Computed values

* V₂O₃ (C2/m): HSE06 density of electronic states g(E) within roughly 0.2 eV on either side of the Fermi level 0.196 states/eV per atom
* Sc3Pd2Ni (P-3m1): SevenNet-0 (machine-learned potential) elastic stiffness coefficient c44 12.48 GPa, Poisson's ratio (Hill) 0.441, polycrystalline longitudinal elastic wave velocity v_l 4.562 km s⁻¹, aggregate shear-wave velocity V_S 1.484 km s⁻¹, Θ_D (elastic) 193.9 K
* Mo₂Al(101̄1) surface (P3̄m1), t_film = 6.6 Å: PBEsol surface energy per unit area 2.63 J m⁻²
* Ti₈GaC₄ (C2/m): HSEsol+SOC density of electronic states g(E) within roughly 0.4 eV on either side of the Fermi level 0.402 states/eV per atom
* AgCdGaTe₃(0 1 0) surface (Cm), t_film = 4.4 Å: MACE-MPA-0+D3(BJ) (machine-learned potential) surface energy per unit area 0.34 J m⁻²
* Pd₈AgZn₂ (Immm): r2SCAN calculated band gap E_g 0.00 eV
* KAgF₅(1 0 0) surface (C2/m), t_film = 12.7 Å: mBEEF (remark: doubtful: it includes the strain energy of another functional's geometry) surface energy per unit area 0.18 J m⁻²
* Ga₃Al₅N₇As (Cm), Mg on the Ga site (site 1 of 3), substituted fraction x = 1/6: HSE06 (remark: doubtful: the cell isn't fully relaxed) density of electronic states g(E) within roughly 0.4 eV on either side of the Fermi level 0.015 states/eV per atom
* Sc₃Ru₂Pt, slab model of the (101) surface, ~12 Å thick ({310} of the parent cubic lattice), outermost Ru replaced by Rh: PBEsol average nearest-neighbor distance 2.663 angstrom, vertical distance between the top and bottom atoms 10.84 angstrom, first-neighbor distance from a substitutional site to the film's host atoms 2.522 angstrom
* Sr₂Ca₆Ir (Fm3̄m), Pt on the Ir site, substituted fraction x = 1/4: HSE06 density of electronic states g(E) within roughly 0.4 eV on either side of the Fermi level 0.760 states/eV per atom
* ZnO₂ (Pa3̄): WC (remark: doubtful: the pseudopotential, basis or grid may have caused an error) bulk elastic modulus 176 GPa [experiment: ZnO2 (Pa-3): bulk modulus 174 GPa (nanostructure, compression to 36 GPa at room temperature)]
* Hf₂Ta₂S₃Se₅ (Pm), two-dimensional crystal, N = 2 layers: r2SCAN+D3(BJ) density of electronic states g(E) within roughly 0.2 eV on either side of the Fermi level 0.363 states/eV per atom